Simulation summary

Experiment gives LiAlSi (F-43m) a volume of 17.38 Å³/atom (diffraction). According to r2SCAN meta-GGA, LiAlSi [F-43m] has a volume of 17.2 Å³ per atom.